Computed values

SCAN+rVV10 predicts that NiGe [P213] has a density of states N(E) averaged over approximately E_F ± 0.2 eV of 0.374 states/eV per atom.

SOGGA gives MoIrNi [P2₁/m] (-1.5% equibiaxial strain in (001)) a density of states N(E) averaged over approximately E_F ± 0.2 eV of 0.748 states/eV per atom.

DFT-HSE06 predicts that TaNbNiAl [F-43m] (on the lattice of TaMoNiAl) has a net magnetic moment μ of 0.0 μB per atom.

DFT-r2SCAN gives Ta₄Nb₇ [P-1] (-1.5% equibiaxial strain in (001)) a distance from niobium to the furthest atom in its first coordination sphere of 2.918 angstrom and a strain along the (001) plane normal of 2.030 %.

HSE06@PBE gives MgHg₂Zn₃Se₆ [Cm] a computed direct band gap of 1.256 eV.

SCAN gives LuAgCuAl [F-43m] an atomic volume of 17 Å3/atom.

DFT-PBEsol gives BaSnHf₂O₆ [Pmm2] a computed VBM–CBM gap of 3.2 eV.

v2-sregTM predicts that Sc2TiN3 [P-3m1] has a computed VBM–CBM gap of 0.0 eV.

DFT-r2SCAN gives Au2Cu [Cmcm] a density of states N(E) averaged over approximately E_F ± 0.2 eV of 0.260 states/eV per atom.

Measurements on unstrained MgIn2S4 (Fd-3m) find a volume of 21.80 Å³/atom (diffraction). r2SCAN+D3(BJ) gives MgIn2S4 [P63mc] (-1% uniaxial strain along [1-100]) an atomic volume of 23 Å3/atom.

MACE-MPA-0 (machine-learned potential) gives ordered Hf₀.₅Ti₀.₅CrN [Pm] (+2.25% shear deformation between [100] and [010]) a total energy per atom referenced to zero strain of 1.863 meV per atom and a σ_shear of 2.276 GPa.

DFT-HSE06 gives HfMn₂Ni₉ [P4/mmm] (under uniaxial strain of +0.75% in the [100] direction) a computed VBM–CBM gap of 0.0 eV.

DFT-PBEsol gives Eu3MgPt4 [P4/mmm] (remark: without LO-TO splitting) a top zone-centre optical mode of 272 cm⁻¹.

WC gives ordered MgW₀.₅Mo₀.₅ [P4mm] a heat of formation of 0.3 eV/atom.

r2SCAN+D3(BJ) predicts that RuBi₄Br₂ [I4/m] (+3% (110) biaxial strain, out-of-plane dimension fixed) has a total energy per atom referenced to zero strain of 9.511 meV per atom and a mean in-plane stress σ_∥ (positive = tensile) of 1.554 GPa.

PET-OMAD-S (machine-learned potential) gives La₃RuPb [Pm-3m] a longitudinal wave velocity of the polycrystalline aggregate of 3.061 km/s, a polycrystalline transverse sound velocity of 1.417 km/s and an elastic-constant Debye temperature T_D of 149.8 K.

DFT (LDA) gives Rb3NbSe3Te [Cmc21] (Cm order with 40% unlike pairs) (remark: doubtful: it includes the strain energy of another functional's geometry) a ΔE vs. R3m order of 1.351 meV per atom.

PET-OMat-S (machine-learned potential) gives Tl2SiSTe2 [I4mm] an atomic volume of 33 Å3/atom.

DFT-PBEsol predicts that ZnCoCr3AlSe8 [R3m] (remark: not the ground state) has a heat of formation of -0.5 eV/atom.

DFT-PBEsol predicts that cubic Laves phase HfMo₂ (remark: doubtful: the average over energy may be far from the value at the Fermi level itself, and can even change the other way) has a density of states N(E) averaged over approximately E_F ± 0.2 eV of 0.523 states/eV per atom.

PET-OMat-S (machine-learned potential) predicts that PdIr3GeSi3 [R3] has an incompressibility of 202 GPa.

MACE-MPA-0 (machine-learned potential) predicts that NaPbCoH₆ [F-43m] (remark: without LO-TO splitting) has a top zone-centre optical mode of 1763 cm⁻¹.

DFT-r2SCAN gives RbCuC2 [P4/mmm] an electron effective mass of 0.48 m_0.

WC gives MgZn₅O₆ [C222] a computed VBM–CBM gap of 1.0 eV.

HSE06+D3 gives ordered Sn₀.₅Ge₀.₅S₀.₅Se₁.₅ [P3m1] (+1.6% equibiaxial strain in (0001)) a computed VBM–CBM gap of 0.7 eV.

DFT-PBEsol gives Ta₈Co₃NiAl₁₂ [R-3m] (external pressure of 10 GPa) a density of states N(E) averaged over approximately E_F ± 0.4 eV of 0.703 states/eV per atom.

DFT-PBEsol gives CaIrGa₆ [P4/mmm] a density of states N(E) averaged over approximately E_F ± 0.2 eV of 0.340 states/eV per atom.

DFT-r2SCAN gives Y₂SeO₆ [I-42m] (-1% equibiaxial strain in (110)) (remark: doubtful) a directionally averaged hole effective mass (harmonic mean) of 1.821 m_0.

DFT-PBEsol gives Na3Cu3Sb2Se2S6 [P1] a heat of formation of -0.5 eV/atom.

DFT-r2SCAN gives MoAu₅ [P-62m] a density of states N(E) averaged over approximately E_F ± 0.2 eV of 0.406 states/eV per atom, a degree of spin polarisation around E_F of 7.35 % and a largest single-site spin moment (m_max) of 1.078 Bohr magnetons.

MN12-L predicts that cinnabar-type HgTe (under uniaxial strain of -3.6% in the [0001] direction) has a median optical excitation energy of 2.912 eV.

DFT-r2SCAN predicts that ordered Sn₀.₄Ge₀.₆Se₀.₄Te₀.₆ [Imm2] (under uniaxial strain of +1.5% in the [001] direction) has a length of lattice vector a of 4.137 angstrom, a unit cell dimension b of 6.049 angstrom, a cell length c of 22.80 angstrom, a mass density of 5.797 g/cc, a nearest-neighbor distance averaged over all atoms of 2.787 angstrom and a smallest first-neighbour distance of germanium of 2.637 angstrom.